Calculated properties

rock-salt lithium bromide in Fm-3m / PET-OMAD-S (machine-learned potential) / average volume per atom: 19.8 Å^3/atom; vs experiment: volume 20.81 Å³/atom (diffraction)
Nb2SiAs in P63/mmc / PBE / average volume per atom: 17.7 Å^3/atom
cubic antiperovskite Ca₃NSb, -2% biaxial strain in the (111) plane / PBE+D4 / average volume per atom: 22.0 Å^3/atom; vs experiment: unstrained Ca3NSb (Pm-3m): volume 22.87 Å³/atom (diffraction)
L12 scandium trialuminide / LDA / average volume per atom: 16.3 Å^3/atom
alpha-nickel sulphide in P6₃/mmc, -1.6% uniaxial strain along [1-100] / r2SCAN / average volume per atom: 13.1 Å^3/atom; vs experiment: unstrained NiS (P63/mmc): volume 13.60 Å³/atom (diffraction)
ordered Cd₀.₂₅Hg₀.₇₅S in P-43m / PBEsol / average volume per atom: 25.3 Å^3/atom
ordered Zn₀.₇₅Cd₀.₂₅S in P-43m / PET-OMAD-S (machine-learned potential) / average volume per atom: 20.5 Å^3/atom
cuprite dicopper oxide, at 15 GPa / r2SCAN / average volume per atom: 11.7 Å^3/atom; vs experiment: Cu2O (Pn-3m) at ambient pressure: volume 12.97 Å³/atom (diffraction)
platinum / EAM (force field) / average volume per atom: 15.1 Å^3/atom; vs experiment: volume 15.08 Å³/atom (diffraction)
Cu₃Pt₂ in P-3m1 / PBEsol / average volume per atom: 14.8 Å^3/atom
AlCWZr in P-6m2 / PBE / average volume per atom: 15.2 Å^3/atom
zinc-blende InSb in F-43m / PBE / average volume per atom: 36.1 Å^3/atom; vs experiment: volume 33.98 Å³/atom (diffraction)
K2S in Fm-3m / PBE / average volume per atom: 34.6 Å^3/atom; vs experiment: volume 33.65 Å³/atom (diffraction)
zinc-blende CdTe in F-43m, +2.4% uniaxial strain along [110] / r2SCAN+D3(BJ) / average volume per atom: 34.9 Å^3/atom; vs experiment: unstrained CdTe (F-43m): volume 34.01 Å³/atom (diffraction)
ordered Ge₀.₅Si₀.₅C in P-4m2, +2% biaxial strain in the (100) plane / GFN1-xTB (tight binding) / average volume per atom: 12.1 Å^3/atom
rhombohedral LaGaO3 in R-3c / MACE-MPA-0 (machine-learned potential) / average volume per atom: 12.1 Å^3/atom; vs experiment: volume 11.91 Å³/atom (diffraction)